DD-PBE0+SOC gives strontium metavanadate (SrV2O6) [C2/m] a calculated lowest direct bandgap of 5.763 eV.
GW (G0W0@PBEsol) gives Pb2SnSTe2 [P-3m1] a calculated VBM–CBM gap of 0.5 eV.
DFT-r2SCAN predicts that Sc2In2N [R-3m] has a ρλ along the c-axis of 38.35 10⁻¹⁶ Ω m².
N12-SX predicts that SnPtS2TeSe [C2/m] (under uniaxial strain of +2.4% in the [010] direction) has a calculated lowest direct bandgap of 1.056 eV.
PBEsol+DMFT predicts that TiNi2Al [P4/mmm] has a calculated VBM–CBM gap of 0.0 eV. Experiment gives TiNi2Al (Heusler, Fm-3m) a band gap of 0 eV (a metal, no gap).
DFT-HSE06 gives B1 indium nitride (under uniaxial strain of +1% in the [111] direction, other dimensions fixed) (remark: without LO-TO splitting) a highest Γ-point phonon frequency of 269 cm^-1. Experiment gives InN (F-43m) a highest zone-centre phonon of 457 cm⁻¹ (film, Raman scattering).
r2SCAN+D4 predicts that Cs5F4I [C2/m] has an E_f of -2.6 eV atom⁻¹.
SevenNet-l3i5 (machine-learned potential) predicts that gold indium lead antimonide (Au2In2PbSb) [R3m] has a Hill shear modulus of 6.21 GPa, a Young's modulus E in the Hill approximation of 17.83 GPa, a C11 of 57.53 GPa, a C12 of 42.71 GPa, a C13 of 41.47 GPa and a C33 of 48.02 GPa.
DFT-PBEsol predicts that ScAgSeTe [R-3m] (P = 0.5 GPa) has a mean atomic volume of 24 Å³/atom.
DFT (LDA) predicts that germanium telluride (GeTe) [Cmcm] has a D(E) averaged from about 0.2 eV below to about 0.2 eV above E_F of 0.251 states/eV per atom and a ⟨v_F⟩ of 4.560 10⁵ m/s.
DFT-PBEsol predicts that intermetallic Sc3Ru2Al [P4/mmm] has a bulk modulus of 121 GPa.
DFT-r2SCAN gives AgCuZnAl [F-43m] a calculated VBM–CBM gap of 0.0 eV.
r2SCAN+SOC gives germanium disulfide (GeS2) [I4/mcm] an E_f of 0.0 eV atom⁻¹. As measured, GeS2 (P21/c) has a formation enthalpy of -125 kJ/mol, or -0.431 eV per atom (at 298 K, by fluorine bomb calorimetry).
DFT-PBEsol predicts that La2CF2 [P-3m1] has a harmonic mean of the directional hole effective masses of 3.221 m_0, a Hill shear modulus of 49.13 GPa, a Young's modulus E in the Hill approximation of 126.8 GPa, a C11 of 173.6 GPa and a C12 of 77.61 GPa.
DFT-PBEsol gives BaPbGa2Al2Se8 [P422] a mean atomic volume of 27 Å³/atom.
r2SCAN+D3(BJ)-ATM gives Cs2Rb2BeAsP [R3m] ((0001) biaxial strain, ε = +2.25%) (remark: without LO-TO splitting) a highest Γ-point phonon frequency of 832 cm^-1.